Computed values

Formula & Symmetry & Case & experimental value & Functional & Remark & Result \\
\hline
monoclinic Bi4AsO4I & C2/m & +2.25% uniaxial strain along [100], other dimensions held & - & PBEsol+D3(BJ) & - & computed band gap 0.00 eV \\
trigonal Ga3PAsSb & P3m1 & - & - & LDA & - & formation energy -0.25 eV/atom \\
monoclinic CuCo2InO4 & C2/m & - & - & PET-OMat-S (machine-learned potential) & - & volume 11.0 Å³/atom \\
tetragonal LaLuSc2O6 & I-42m & - & - & SevenNet-l3i5 (machine-learned potential) & - & volume 12.8 Å³/atom \\
trigonal BaBVO5 & P3_221 & - & - & PBE+U & - & largest spin moment on one atom 0.000 μB \\
monoclinic Cd2ZnTe3 & Cc & - & - & bond-order (force field) & - & volume 31.7 Å³/atom \\
trigonal Ga2AlP2As & P3m1 & - & - & PBEsol & - & density 3.990 g/cm³; mean distance to the nearest neighbour 2.372 Å; lattice constant a 3.903 Å; lattice constant c 9.569 Å; mean distance from the Ga site to its 4 nearest neighbours 2.388 Å \\
low quartz (silicon(IV) oxide) & - & +2.25% biaxial strain in the (0001) plane & unstrained SiO2 (P42/mnm): optical gap = 8.75 eV (single crystal, 290 K, optical absorption threshold) & HSE06@PBE & - & computed smallest direct gap 7.865 eV \\
V & Im-3m & - & shear modulus = 46.7 GPa (A2), Young's modulus = 130 GPa (bcc), C11 = 230.98 GPa (single crystal, 300 K, adiabatic), C12 = 119 GPa (single crystal, 300 K) & PBE & - & density of states within about 0.2 eV of the Fermi level 1.795 states/eV per atom; mean Fermi velocity 3.904 10⁵ m/s; shear modulus (Hill average) 36.40 GPa; Young's modulus (Hill average) 102.4 GPa; elastic constant C11 270.5 GPa; elastic constant C12 139.0 GPa \\
tetragonal LiAlTi2O6 & P4/mmm & - & - & PBE & - & volume 11.1 Å³/atom \\
ZrMoSi4 & F222 & - & - & MACE-MPA-0 (machine-learned potential) & - & bulk modulus 179 GPa \\
rhombohedral ordered AlP0.5As0.5 & R3m & -2.4% biaxial strain in the (0001) plane & - & WC & - & energy relative to the unstrained cell 14.11 meV/atom; mean in-plane stress, positive in tension -4.436 GPa \\
sphalerite-type cadmium(II) telluride & - & +1.2% uniaxial strain along [001] & unstrained CdTe (F-43m): highest zone-centre phonon = 141 cm⁻¹ (Raman scattering) & AM05 & without LO-TO splitting & highest zone-center phonon frequency 138 cm-1 \\
CoBi2Te4 & - & sheet & - & PBEsol & - & computed band gap 0.00 eV \\
TiSi2TaC4 & P3m1 & +0.8% biaxial strain in the (11-20) plane & - & PBE & - & strain normal to the (11-20) plane -0.457 % \\
monoclinic TaSbO5 & P2/m & - & - & PBEsol & - & volume 12.3 Å³/atom \\